With GW (G0W0 from HSE06), we obtain for trigonal GeSi₂ (space group P-3m1) (ε_biax = +1% in the (0001) plane) a theoretical minimum direct band gap of 1.902 eV. With HSE06, we obtain for orthorhombic GaS (space group Pnnm) a theoretical minimum direct band gap of 2.939 eV. Experimentally, GaS (P63/mmc) has a smallest direct gap of 2.79 eV (powder, diffuse reflectance). Calculations on rhombohedral AgBiI₆In₂ (space group R3) with HSE06 yield a theoretical minimum direct band gap of 2.148 eV. Calculations on monoclinic CdK₂STe₂Zn (space group Cm) with DD-r2SCANH yield a theoretical minimum direct band gap of 3.175 eV. With rev-vdW-DF2, we obtain for trigonal Ca₂In₂Se₅ (space group P-3m1) (remark: doubtful: the gap is so narrow that the bands may be crossed or inverted) a theoretical minimum direct band gap of 0.042 eV. Calculations on monoclinic AgSSb (space group C2/m) (pressurized to 3 GPa) with r2SCAN (remark: doubtful: the gap is so narrow that the bands may be crossed or inverted) yield a theoretical minimum direct band gap of 0.335 eV. With PBE0, we obtain for 2H-CuO₂Y (ε_biax = -1.6% in the (10-10) plane) a theoretical minimum direct band gap of 4.817 eV. Calculations on tetragonal Al₂AsInP₂ (space group I-4m2) (ε_biax = -3% in the (110) plane) with evGW@r2SCAN yield a theoretical minimum direct band gap of 2.370 eV. With HSE06, we obtain for rhombohedral NaS₂Tl (space group R3m) a theoretical minimum direct band gap of 1.537 eV. Calculations on tetragonal Br₄I₂Na₂Te (space group I4/m) with HSE06 yield a theoretical minimum direct band gap of 2.066 eV. With HISS, we obtain for tetragonal GaH₅Rb₂ (space group I4mm) a theoretical minimum direct band gap of 2.823 eV and a reciprocal of the direction-averaged inverse hole effective mass of 1.042 m₀. With HSE06, we obtain for monoclinic Cl₂H₄MgO₂ (space group C2/m) a theoretical minimum direct band gap of 6.815 eV.